Simulation summary

## Ga₃In₃P₂Sb₄ [#8], +3% biaxial strain in the (001) plane
HSE06 hybrid DFT results
calculated band-gap energy: 0.3 eV

## HfZrPdS₆ (hafnium zirconium palladium sulfide) [#1], +2% biaxial strain in the (010) plane
HLE16 results
calculated band-gap energy: 1.1 eV

## intermetallic Ti₂TaCu₆ [#191]
DFT-LDA results
calculated band-gap energy: 0.0 eV

## Hf₃VN (hafnium vanadium nitride) [#221], on the lattice of Hf3TaN
HSE06 hybrid DFT results
calculated band-gap energy: 0.0 eV

## Ca₃Cu₃Ga₆Sn₂Si [#5], at 6 GPa
mBEEF results
calculated band-gap energy: 0.0 eV

## BaSrGa2Cl10 [Imm2]
HSE06 hybrid DFT results
calculated band-gap energy: 3.8 eV

## Cr5Si [P-3m1]
r2SCAN meta-GGA results
calculated band-gap energy: 0.0 eV

## ordered Sr₀.₂₅Ca₀.₇₅Ni [#156]
HISS results
calculated band-gap energy: 0.0 eV

## Hf2FePdP2 [P-4m2]
HSE06 hybrid DFT results
calculated band-gap energy: 1.2 eV

## cadmium metasilicate (CdSiO₃) [#148]
GW (G0W0 from r2SCAN) results
calculated band-gap energy: 4.4 eV
measured: CdSiO3 (P21/c): band gap = 5.1 eV (powder, 10 K, synchrotron UV-VUV luminescence excitation edge)

## gold (Au) [#229]
DFT (PBEsol) results
calculated band-gap energy: 0.0 eV
measured: Au (Fm-3m): band gap = 0 eV (a metal, no gap)

## ordered Sn₁.₅Si₁.₅Pb [#156]
HSE06 hybrid DFT results
calculated band-gap energy: 0.0 eV